Computed values

DFT-LDA predicts that MgO (Pm-3n) has an atomic volume of 14.1 A^3/atom. Experiment gives MgO (Fm-3m) a volume of 9.33 Å³/atom (298 K, diffraction).